First-principles data

Nb5N4 (I4/m, no. 87) by DFT (r2SCAN) -> net magnetic moment μ 0.00 Bohr magnetons per atom
Be13C5N2 (R3m, no. 160) by DFT (r2SCAN) -> D_calc 2.51 g/cm^3, cohesive energy per atom 5.32 eV per atom
Cu10Fe2Sc11ZrO25N (Pm, no. 6) by r2SCAN+U -> D_calc 4.62 g/cm^3, ΔE vs. competing phases 60 meV/atom
Y5Si2 (C2/c, no. 15) by DFT (r2SCAN) -> D_calc 4.36 g/cm^3, ΔE vs. competing phases 29 meV/atom, cohesive energy per atom 4.85 eV per atom, DOS at the Fermi level 0.53 per eV per atom
Y2PtAs2 (P63mc) by the RPA on formation and cohesion (on r2SCAN's orbitals) (remark: from grey As) -> formation energy from exact exchange plus RPA correlation (EXX+RPA) -1.47 eV per atom
(-112) K3MgHf2Ti2Te10 surface (P-1, no. 2) by DFT (r2SCAN) -> γ_surf 0.21 J m⁻²
TiSiOF6 (P21/c) by r2SCAN+rVV10 -> formation energy from the elements -3.39 eV per atom
Fe2SiO3Se (Pbam, no. 55) by r2SCAN+rVV10 -> net magnetic moment μ 0.00 Bohr magnetons per atom
SnSi (F-43m) by DFT (r2SCAN) -> volume 27.2 Å³/atom
Mn3WO6 (R-3) by r2SCAN+U -> maximum atomic magnetic moment μ_max 4.14 Bohr magnetons, μ_0M 0.00 T, ferromagnetic stabilization energy relative to the lowest competing magnetic order -13.6 meV per magnetic atom [experimental value: Mn3WO6 (Ni3TeO6-type, R3): ordered moment = 4.4 μB (for Mn, 5 K, neutron powder diffraction)]
Rh2PdSi3 (P212121, no. 19) by DFT (r2SCAN) -> formation energy from the elements -0.65 eV per atom
HgMnS2 (Pna21, no. 33) by hybrid DFT (HSE06) -> calculated bandgap 2.02 eV
Cs4CaI6 (R-3c, no. 167) by DFT (r2SCAN) -> volume 52.1 Å³/atom
CuPdTe3 (P-3m1, no. 164) by r2SCAN+rVV10 -> volume 25.0 Å³/atom
Hf9Ta10O16H13 (I-4m2) by r2SCAN+rVV10 -> net magnetic moment μ 0.00 Bohr magnetons per atom
(102) MnFe surface (Pnma, no. 62), NSP calculation by DFT (PBEsol) -> vacuum work function 4.80 eV